Calculated properties

MnCo7 [Cmm2], +3% uniaxial strain along [100]; r2SCAN meta-GGA; magnetic moment per atom: 1.95 μB/atom
FeCoF4 [Cmmm], -0.8% uniaxial strain along [010]; DFT (PBE); magnetic moment per atom: 0.22 μB/atom
FeBi2ScO6 [R3, no. 146], (0001)-plane biaxial strain: +1%; DFT (PBEsol); magnetic moment per atom: 0.50 μB/atom
Co3Au3Sn2 [P-6m2]; MS2; magnetic moment per atom: 0.65 μB/atom
LaEuO3 [P3m1]; DFT (PBEsol); magnetic moment per atom: 1.20 μB/atom
VSeS [P-6m2, no. 187], at the lattice parameters of WSeS; HSE03; magnetic moment per atom: 0.33 μB/atom
spinel CdCr2S4 [Fd-3m], +1% biaxial strain in the (001) plane; PBEsol+U; magnetic moment per atom: 0.86 μB/atom; vs observed: CdCr2S4 (Fd-3m): net moment = 0.857 μB/atom (at 2 K, by SQUID magnetometry, on a single crystal)
Zr4Nd3LaO14 [R-3m, no. 166], (11-20)-plane biaxial strain: -1.5%; DFT (PBEsol); magnetic moment per atom: 0.41 μB/atom
Ni6FeMn [P4/mmm, no. 123]; DFT (PBE); magnetic moment per atom: 1.25 μB/atom
TiPbLiH6 [F-43m, no. 216], (001) biaxial strain, ε∥ = +2%, ε⊥ = 0; DFT (PBE); magnetic moment per atom: 0.06 μB/atom
Mn3LuLiO8 [P3m1, no. 156]; PBE+U; magnetic moment per atom: 0.69 μB/atom
MnSrLiF6 [Cc, no. 9]; PBE+U; magnetic moment per atom: 0.44 μB/atom
Ni3Ca2SrO6 [Cmmm, no. 65]; r2SCAN meta-GGA; magnetic moment per atom: 0.21 μB/atom
MnV2B2 [Pnnm, no. 58]; DFT (PBE); magnetic moment per atom: 0.00 μB/atom
MnPS3 [C2/m], +1.5% uniaxial strain along [010], other dimensions held; DFT-LDA; magnetic moment per atom: 0.00 μB/atom
AlMn2Nb [Fm-3m, no. 225], (001)-plane biaxial strain: -0.5%; DFT-LDA; magnetic moment per atom: 0.48 μB/atom
bcc iridium; DFT (PBE) (remark: doubtful); magnetic moment per atom: 0.48 μB/atom
FeCoNi2 [R-3m]; AM05; magnetic moment per atom: 1.34 μB/atom
Pt3Fe13 [P4/mmm, no. 123], at the lattice parameters of Fe13Co3; DFT (PBEsol); magnetic moment per atom: 2.08 μB/atom
CdNi3Ge4O8 [Pm, no. 6]; DFT (PBEsol) (remark: not the ground state); magnetic moment per atom: 0.38 μB/atom
WFeBa2O6 double perovskite [Fm-3m, no. 225]; DFT (PBEsol); magnetic moment per atom: 0.40 μB/atom
Li2NiW2O8 [P-1]; LDA+U; magnetic moment per atom: 0.15 μB/atom
Zn2CrTe3 [Imm2, no. 44]; r2SCAN meta-GGA; magnetic moment per atom: 0.67 μB/atom
weberite-type AlNiNa2F7; DFT (PBEsol); magnetic moment per atom: 0.18 μB/atom; vs observed: saturation moment per atom = 0.0136 μB (spontaneous moment, extrapolated to 0 K, magnetisation)
Co2RhRu [C2/m, no. 12], (100)-plane biaxial strain: -1%; DFT (PBE); magnetic moment per atom: 0.71 μB/atom
TaFeO2Se2 [P2/m, no. 10], [001] axis strained uniaxially by -1.5%; AM05; magnetic moment per atom: 0.00 μB/atom
SnNiCo2 [F-43m, no. 216]; DFT (PBEsol); magnetic moment per atom: 0.67 μB/atom
MnIr3N [Pm-3m, no. 221]; DFT (PBE) (remark: not the ground state); magnetic moment per atom: 0.95 μB/atom
Al10WTi [P312, no. 149]; rSCAN; magnetic moment per atom: 0.10 μB/atom
AlAg2Co [P3m1, no. 156]; LDA (VWN) (remark: doubtful); magnetic moment per atom: 0.23 μB/atom
CrN [I4/mmm]; MS2; magnetic moment per atom: 0.00 μB/atom
Fe3NiO [Pm-3m], on the lattice of Fe3NiN; DFT-LDA; magnetic moment per atom: 1.28 μB/atom